Simulation summary

Within rSCAN, an atomically thin sheet of boron nitride in P-6m2, hexagonal (3 layers) is found to have an ionization potential of 6.1 eV.

An atomically thin sheet of portlandite CaH2O2 (3 layers) was studied in PBEsol+D3(BJ), where its ionization potential equals 4.7 eV.

Within rev-vdW-DF2, an atomically thin sheet of 2H-tungsten(IV) sulfide in P63/mmc, hexagonal (3 layers) is found to have an ionization potential of 5.4 eV. When WS2 (R3m) is measured, the ionisation energy is 5.74 eV (film, 1 layer).

alpha-gallia (0001) (9.0 Å film) was studied in revPBE, where its ionization potential equals 6.8 eV.

A sheet of Sn2AsPCl2 in Pm (3 layers) was studied in PBEsol+D3(BJ) (remark: doubtful), where its ionization potential equals 4.1 eV.

Within BLYP, SiSn (0 1 0) in Imm2, orthorhombic (8.4 Å film, hydrogen-capped) is found to have an ionization potential of 3.9 eV.

Within PBEsol0, a sheet of HfTiSiGeTe8 (remark: doubtful) is found to have an ionization potential of 5.5 eV.

Within r²SCAN+rVV10, a sheet of Hf2TeSe3 in P-3m1 (1 layer) is found to have an ionization potential of 5.3 eV.

Within PBE0@PBE, an atomically thin sheet of SnGeSeTe in Pm, monoclinic (2 layers) (remark: doubtful) is found to have an ionization potential of 5.3 eV.

The (1 1 0) surface plane of thorite (thorium(IV) silicate) (5.0 Å film) was studied in HSE06 hybrid DFT, where its ionization potential equals 7.9 eV.

YSc2In2N5 (0 1 0) in Imm2, orthorhombic (9.2 Å film) was studied in PBEsol0, where its ionization potential equals 4.8 eV.

CdBiO2Br (0 1 0) in P21/m, monoclinic (6.3 Å film) was studied in DFT (PBE), where its ionization potential equals 5.8 eV.

Within HSE06@PBE, Pb2SSe (1 0 0) in P4/nmm, tetragonal (4.3 Å film) is found to have an ionization potential of 5.2 eV.

Ga2Al3Sb5 (11-20) in Cm, monoclinic (8.7 Å film) was studied in DFT-LDA, where its ionization potential equals 4.9 eV.

dicalcium stannate (0 1 0) in Pbam, orthorhombic (4.8 Å film) was studied in DFT (PBE), where its ionization potential equals 4.7 eV.

Within HSE06@PBE, a slab cut parallel to the (110) plane of gallium monoarsenide (about 10 Å thick) is found to have an ionization potential of 5.3 eV.

The (010) surface of HfZrO4 in P21/m (7.2 Å film) was studied in DFT (PBEsol), where its ionization potential equals 6.0 eV.

Within HSE06@PBE, a sheet of SnGeS2 in Pmc21 (1 layer) (remark: doubtful) is found to have an ionization potential of 5.1 eV.

The (110) surface of 3C-SiC in F-43m (12.4 Å film, hydrogen-capped) was studied in DFT (PBE), where its ionization potential equals 5.1 eV.

yttrium orthotantalate (0 0 1) in P21, monoclinic (16.1 Å film) was studied in DFT (PBE), where its ionization potential equals 3.6 eV.

A sheet of 1T-HfS2 in P-3m1 (2 layers) was studied in PBE+D3(BJ), where its ionization potential equals 6.3 eV.

SnGeSi (11-20) in P3m1, trigonal (4.2 Å film, hydrogen-capped) was studied in DFT (PBEsol), where its ionization potential equals 4.9 eV.

An atomically thin sheet of Hf2ZrS3Se3 was studied in HSE06 hybrid DFT, where its ionization potential equals 6.3 eV.

An atomically thin sheet of molybdenum(IV) sulfide was studied in optB86b-vdW, where its ionization potential equals 6.1 eV.

The Te(Ti)× defect in a sheet of TiSTe (under +3% of biaxial strain in its plane, 36-atom cell) was studied in r²SCAN+D3(BJ)-ATM (remark: doubtful), where its ionization potential equals 5.0 eV.

thortveitite-type indium digermanate (1 1 0) (16.0 Å film) was studied in DFT (PBE), where its ionization potential equals 7.4 eV.

Within PBE0@PBE, yttrium orthoniobate (0 0 1) in P2/c, monoclinic (5.3 Å film) is found to have an ionization potential of 8.8 eV.

PbSnSSe (11-20) in R3m, rhombohedral (8.4 Å film) was studied in revTPSS, where its ionization potential equals 4.4 eV.

Within PBE+D3(BJ), the (0001) surface of α-quartz SiO2 in P3221 (16.3 Å film) is found to have an ionization potential of 8.4 eV. Experiment gives SiO2 (amorphous) an ionisation energy of 9.4 eV.

InGa2SbAs2 (11-20) in P3m1, trigonal (10.7 Å film) was studied in DFT (PBE), where its ionization potential equals 4.8 eV.

Within PBE+D4, Al5InSb6 (10-10) in P31m, trigonal (19.6 Å film) is found to have an ionization potential of 4.7 eV.

In2GaAl2As5 (11-20) in R3m, rhombohedral (4.2 Å film) was studied in DFT-LDA, where its ionization potential equals 5.5 eV.